{"formula": "orthorhombic BeSiN2", "sg": "Pna21", "case": "-0.8% uniaxial strain along [010]", "xc": "PET-OMAD-S (machine-learned potential)", "average volume per atom [Å^3/atom]": 8.3, "measured": "unstrained BeSiN2 (Pna21): volume = 8.36 Å³/atom (diffraction)"}
{"formula": "rhombohedral KInC₂O₆", "sg": "#148", "xc": "PBEsol", "average volume per atom [Å^3/atom]": 13.2}
{"formula": "monoclinic LiBi₂NbO₆", "sg": "#14", "xc": "HSE06", "formation enthalpy [eV per atom]": -1.82}
{"formula": "Fe3Rh2PdNi6", "sg": "Pmm2", "xc": "PBEsol", "calculated VBM–CBM gap [eV]": 0.00}